VPt3 (Pm-3m), +3% uniaxial strain along [001] by r²SCAN → magnetic moment 0.3 μB per atom; vs observed: unstrained VPt3 (Cu3Au type, Pm-3m): saturation moment per atom = 0.0253 μB (atomically ordered)
NiCo4Pd (P2/m) by r²SCAN → magnetic moment 1.4 μB per atom
CoPt8 (I4/mmm), under an applied pressure of 5 GPa by HSEsol → magnetic moment 0.5 μB per atom
Mn2FeSn (F-43m) by LDA (remark: doubtful) → magnetic moment 0.5 μB per atom; vs observed: Mn2FeSn (alloy, P63/mmc): saturation moment per atom = 1.045 μB (5 K, neutron powder diffraction)
CuAg3Br4Cl4 (C2/m) by LDA → magnetic moment 0.0 μB per atom
TiCoIrAl (Pmmm) by r²SCAN → magnetic moment 0.2 μB per atom
L21 HfCo2Ga by SOGGA → magnetic moment 0.2 μB per atom; vs observed: saturation moment per atom = 0.135 μB (at 4.2 or 5 K)
MnFeNiGa (F-43m), at 5 GPa by r²SCAN → magnetic moment 1.0 μB per atom; vs observed: MnFeNiGa (F-43m) at ambient pressure: saturation moment per atom = 0.8625 μB (5 K, SQUID magnetometry)
LiSmS2 (R-3m) by r²SCAN → magnetic moment 1.2 μB per atom
RuCo2Ni2 (R-3m), (0001) biaxial strain, ε = +0.8% by PBEsol → magnetic moment 0.8 μB per atom
AlCoF6 (R-3) by r²SCAN → magnetic moment 0.5 μB per atom
YRhCoP2 (I-4m2) by PBEsol+SOC (remark: not the ground state) → magnetic moment 0.2 μB per atom
Cs2IrClBr5 (I4mm) by HSE12s → magnetic moment 0.1 μB per atom
Ni2CuGa (P4/mmm), on the lattice of Pt2CuGa by r²SCAN → magnetic moment 0.0 μB per atom
diiron phosphide (I4/mcm) by r2SCAN+rVV10 → magnetic moment 1.1 μB per atom; vs observed: Fe2P (P-62m): net moment = 0.98 μB/atom (by magnetisation measurements, on a single crystal)
caesium hexafluoroosmate(V) (R-3m) by r2SCAN+SOC → magnetic moment 0.4 μB per atom
CoCuPd8 (Cmmm), under an applied pressure of 3 GPa by HSE06 → magnetic moment 0.5 μB per atom
Rb2NbMnF6 (Fm-3m) by SCAN+rVV10 (remark: doubtful: a reported test of magnetic order or of stability may not show what is said of it) → magnetic moment 0.2 μB per atom
Ti3Rh (Fm-3m) by HSE12s (remark: not the ground state; doubtful: the cells may be in different spin or electronic states, so their differences needn't come from the stated change) → magnetic moment 0.8 μB per atom
CrO2 (Pa-3) by TM → magnetic moment 0.7 μB per atom; vs observed: CrO2 (P42/mnm): saturation moment per atom = 0.677 μB (extrapolated to 0 K)
Cu2NiCo (P4/mmm) by r2SCAN+rVV10 → magnetic moment 0.7 μB per atom
L12-ordered Fe3Pt, (111) biaxial strain, ε = -3% by r2SCAN+SOC → magnetic moment 2.3 μB per atom; vs observed: unstrained Fe3Pt (Cu3Au type, Pm-3m): saturation moment per atom = 2.24 μB (0 K, ordered state)
Ca2MnO3 (Immm), using the Ca2CuO3 cell parameters by LDA → magnetic moment 0.5 μB per atom
Na2AuCoO4 (Cm), (100) biaxial strain, ε_∥ = +1.5%, ε_⊥ = 0 by HSE12s → magnetic moment 0.0 μB per atom
VBrCl (P3m1) by mTASK (remark: not the ground state) → magnetic moment 1.0 μB per atom
MnO (Cmc21), -1% biaxial strain in the (001) plane by r2SCAN+rVV10 → magnetic moment 0.0 μB per atom
MgMn2Au2Sn (Imm2) by r2SCAN+rVV10 (remark: not the ground state) → magnetic moment 1.4 μB per atom
MgVO3 (Cmcm), (100) biaxial strain, ε = +0.8% by LDA → magnetic moment 0.2 μB per atom
Rb2MnCl4Br2 (I4/mmm), using the K2MnCl4Br2 cell parameters by BLYP → magnetic moment 0.3 μB per atom
SrCuCl4 (I4/mcm) by TM (remark: not the ground state) → magnetic moment 0.2 μB per atom
dinickel silicide (Fm-3m), using the Ir2Si cell parameters by LAK → magnetic moment 0.1 μB per atom
ZrCo2In (Immm) by PBEsol → magnetic moment 0.3 μB per atom